Computed values

We ran PBEsol on C14 Laves phase NbFe2 (10-10) (thickness t = 8.1 Å) and found that its surface energy is 3.19 J/m2. We ran PBEsol on a neutral Ta vacancy defect (VTa) in a sheet of TaNbS2Se2 (calculated in a cell of 36 atoms) and found that its work function φ is 5.16 eV. We ran PBE on Mg3InPt4Zn4 (#25) (remark: doubtful: it includes the strain energy of another functional's geometry) and found that its enthalpy of mixing ΔH_mix from the Imma end members MgPtZn and InPtZn is -15.39 meV per atom. We ran RPBE on hcp zirconium (0001) (thickness t = 10.2 Å) and found that its work function φ is 4.02 eV. Experimentally, Zr (P63/mmc) has a work function of 4.12 eV (thermionic emission). When a neutral N vacancy (next to 6 Mo) in VMo3N4 (P-3m1) (32-atom cell) is calculated with r2SCAN, the average outward movement of the atoms coordinating the defect site is -0.013 Å and the largest host-atom relaxation distance is 0.064 Å. We ran r2SCAN+rVV10 on InTe (indium monotelluride) (#194) and found that its calculated electronic band gap is 0.65 eV. Experimentally, InTe (P63/mmc) has a band gap of 1.8 eV (film, 2 layers, scanning tunnelling spectroscopy). We ran PBE on a Bi-on-Si substitution (BiSi) in YCo4Si (#187) (x_Bi = 16.7%) and found that its a-axis length is 5.095 Å, its c-axis lattice parameter is 3.767 Å, its ⟨d⟩ from the doped site to its 6 NNs is 2.569 Å and its atomic volume change ΔΩ/Ω_0 is 2.961 %. When alpha-nickel monosulfide (#194) is calculated with PBE (remark: doubtful), the average band velocity magnitude at E_F is 3.486 10⁵ m/s. We ran HSE06@PBE on HfWN2O2 (010) (#7) (thickness t = 15.1 Å) and found that its E_vac − E_CBM is 4.33 eV. When ordered Ta0.25Nb0.75N (#25) is calculated with r2SCAN, the average volume per atom is 10.8 A^3/atom. We ran HSE06@PBE on the (001) surface of BiPO4 (Cmcm) (10.8 Å film) and found that its IP is 8.36 eV. We ran PBE on Zr2Rh2BiSb (R3m) and found that its hole effective mass m_h* harmonically averaged over directions is 0.406 m_0, its G_Hill is 57.25 GPa, its Hill-averaged Young's modulus is 149.7 GPa, its elastic modulus C11 is 207.1 GPa and its elastic modulus C12 is 91.96 GPa. We ran PBE on TiNbO4 (F222) and found that its net magnetic moment μ is 0.10 μB per atom. We ran LDA on In4AlGaSe3S3 (#8) and found that its hole effective mass m_h* harmonically averaged over directions is 0.393 m_0. We ran PET-MAD-S 1.6 (machine-learned potential) on Au3PS3 (R3c) and found that its B_0 is 31 GPa. We ran LDA on Ag2TaNbO6 (#148) and found that its calculated largest gap near E_F is 1.324 eV and its calculated E_gap (HOMO-LUMO) is 1.324 eV.